Calculated properties

Calculations on ReB (I41/amd) with PBEsol yield a calculated electronic band gap of 0.00 eV.

Calculations on ordered Ta0.5Nb0.5Mo3 (P4/mmm) (1 + 1 superlattice) with PBEsol yield a volume per atom of 15.8 Å^3/atom.

Calculations on a two-dimensional crystal of Mg2Ga2S5 with r2SCAN+D4 yield a calculated electronic band gap of 1.98 eV.

With r2SCAN, we obtain for ScNbCN (P-3m1) (4 + 4 superlattice) a calculated electronic band gap of 0.00 eV.

With PET-OMat-S (machine-learned potential), we obtain for Sc2HfTl (P4/mmm) a bulk modulus B0 of 66 GPa.

Calculations on HgAsP (Pbcm) (2 + 2 superlattice) with HSE03 yield a calculated electronic band gap of 0.00 eV.

With HSE06+D3(BJ), we obtain for a two-dimensional crystal of SnAsSe3 (two layers, parallel, Se over a deeper Se) a density of states within about 0.2 eV of the Fermi energy of 0.415 states/eV per atom.

With r2SCAN, we obtain for IrGe (Pnma) a unit cell dimension a of 5.565 Å, a b-axis lattice constant of 3.581 Å, a cell length c of 6.280 Å, a mass density of 14.06 g cm⁻³, a ⟨dNN⟩ of 2.478 Å and an average nearest-neighbor distance around Ir (CN = 10) of 2.723 Å. In the lab, it shows a = 5.6, b = 3.494, c = 6.287 Å (295 K, powder X-ray diffraction, on the paper's own axes).

With PBEsol, we obtain for Co4Ag2AlSn (P4/mmm) (2 + 2 superlattice) a density of states within about 0.4 eV of the Fermi energy of 1.017 states/eV per atom, an electron spin polarization in an energy window around EF of -46.89 %, a max. atomic spin moment ms of 0.874 Bohr magnetons, a magnetocrystalline anisotropy energy (MAE, easy axis positive) of -0.059 meV per atom, a magnetocrystalline anisotropy energy density (positive for an easy axis) of -0.717 MJ/m³ and an orbital moment m_orb of the most strongly magnetic element of 0.044 Bohr magnetons.

With SevenNet-l3i5 (machine-learned potential), we obtain for Th2CuAgAsPO2 (Pmm2) (1 + 1 superlattice) a volume per atom of 17.3 Å^3/atom.

With PBEsol, we obtain for TaPdPtNi (P4/nmm) (1 + 1 superlattice) a density of states within about 0.4 eV of the Fermi energy of 0.473 states/eV per atom.

Calculations on SnSeS (P3m1) (2 + 2 superlattice) with r2SCAN+D3(BJ) yield a hole effective mass (harmonic mean over directions) of 0.937 m_0.